In experiments on unstrained O2Si (P212121), the volume is 15.57 Å³/atom (diffraction). When orthorhombic O2Si (P212121) (biaxial ε∥ = -0.5%, (001) plane) is calculated with Tersoff (force field), the atomic volume is 15.2 A^3/atom. When Mg2PdAl (P4/mmm) (-3.6% uniaxial strain along [100], other dimensions held) is calculated with r2SCAN, the mean density of states in a window of roughly ±0.2 eV centred on EF is 0.309 states/eV per atom, the mean Fermi speed is 9.630 10⁵ m/s, the strain energy is 6.819 meV atom⁻¹ and the σ (uniaxial, tension positive) is -3.624 GPa. When orthorhombic NbP (Pnma) is calculated with PBEsol, the atomic volume is 14.8 A^3/atom. We ran PET-OMat-S (machine-learned potential) on trigonal Al3As2Ga3Sb4 (P3m1) and found that its G_Hill is 30.43 GPa, its Young's modulus (Voigt–Reuss–Hill average) is 76.03 GPa, its elastic constant C11 is 95.03 GPa, its elastic constant C12 is 30.17 GPa, its elastic constant C13 is 24.79 GPa and its elastic constant C33 is 105.6 GPa. When monoclinic ordered Zr0.25Ti0.75Se3 (Cm) (uniaxial strain ∥ [100]: -0.5%) is calculated with HSE06+D3, the calculated bandgap energy is 0.78 eV. We ran SevenNet-l3i5 (machine-learned potential) on rhombohedral NbO12Sb6 (R-3) and found that its G_Hill is 12.61 GPa, its Young's modulus (Voigt–Reuss–Hill average) is 32.03 GPa, its elastic constant C11 is 35.54 GPa, its elastic constant C12 is 18.01 GPa, its elastic constant C13 is 9.31 GPa and its elastic constant C33 is 68.36 GPa. We ran r2SCAN on trigonal Co2Fe3Mn (P-3m1) and found that its calculated bandgap energy is 0.00 eV. We ran optB88-vdW on tetragonal AlSn3Y12 (P4/mmm) (remark: doubtful: it includes the strain energy of another functional's geometry) and found that its enthalpy of formation is -0.39 eV per atom. In the lab, NaO3Ta (Pnma) shows a volume of 12.54 Å³/atom (diffraction). We ran PET-OMat-S (machine-learned potential) on orthorhombic NaO3Ta (Cmmm) and found that its atomic volume is 13.2 A^3/atom. We ran PBEsol on tetragonal GaSrZn3 (I4mm) and found that its atomic volume is 19.6 A^3/atom. When monoclinic LiO6OsSc2 (P21/c) is calculated with PBEsol, the highest spin magnetic moment among all atomic sites is 1.959 μB. When CsZnP (P-6m2) is calculated with r2SCAN0+SOC, the calculated minimum direct energy gap is 2.354 eV.